Calculated properties

At the LDA level, a neutral vacant fluorine site (Va_F) in InF3 (#167) (32-atom cell) (remark: doubtful) shows a net spin moment of the cell of 0.396 μB and a largest spin moment on one atom of 0.134 μB. According to PBE, a (110)-oriented YInN2 surface (#123) (9.6 Å film) has a mean distance to the nearest neighbour of 2.341 Å, a distance between the film's outermost nuclei of 7.227 Å and a shortest distance between two atoms of 2.310 Å. According to PBE, CoNiB2 (#38) (remark: doubtful: it includes the strain energy of another functional's geometry) has a formation energy of -0.30 eV/atom. At the AM05 level, gahnite (ZnAl2O4) shows a volume of 9.6 Å³/atom. In the lab, it shows a volume of 9.46 Å³/atom (diffraction). At the LDA level, NaTh3 (#221) (remark: doubtful: it includes the strain energy of another functional's geometry) shows a formation energy of 0.42 eV/atom. According to r2SCAN, a sheet of WMoTe4 has a work function of 4.58 eV. At the PBEsol level, a neutral vacant indium site (Va_In) (site 2 of 3) in ordered In0.75Ga0.25As0.5Sb0.5 (#6) (32-atom cell) shows a density of states within about 0.4 eV of the Fermi level of 0.227 states/eV per atom. At the PBE0 level, magnesium substituting for lithium (Mg_Li) (site 2 of 3) in ordered Li3OCl0.5Br0.5 (#123) (1 in 18) shows a computed widest gap near the Fermi level of 4.085 eV, a computed gap between filled and empty levels of 1.849 eV, a net spin moment of the cell of 1 μB and a largest spin moment on one atom of 0.044 μB. According to PBEsol, the (11-20) surface of GeMg2Se3 (P-3m1) (3.9 Å film) has a computed band gap of 2.21 eV. At the r2SCAN+D3(BJ) level, a sheet of In2TeSe (R3m) (1 layer) (remark: doubtful) shows an electron affinity of 4.02 eV. At the SevenNet-l3i5 (machine-learned potential) level, a neutral interstitial oxygen atom (O_i) in Si7C (#38) (32-atom cell, Si-rich) shows a formation energy of -3.02 eV. According to PBEsol, a thin (110)-oriented layer of LiZnP (about 8 Å thick, with Cu for the outermost Li) has an ionization energy of 4.56 eV. At the WC level, neutral interstitial niobium (Nb_i) in ordered Ta1.5Nb0.5O5 (#38) (28-atom cell) shows a net spin moment of the cell of 1 μB and a largest spin moment on one atom of 0.328 μB. At the PBE level, the (0001) surface of HfZr4Se10 (R-3m) (15.0 Å film) shows a work function of 4.73 eV. At the PBE level, Na3Pb2 (C2/m) shows a computed band gap of 0.00 eV. According to r2SCAN, FeCo3B2 (#42) has a density of states within about 0.4 eV of the Fermi level of 0.551 states/eV per atom, a spin polarisation near the Fermi level of -56.49 % and a largest spin moment on one atom of 2.633 μB.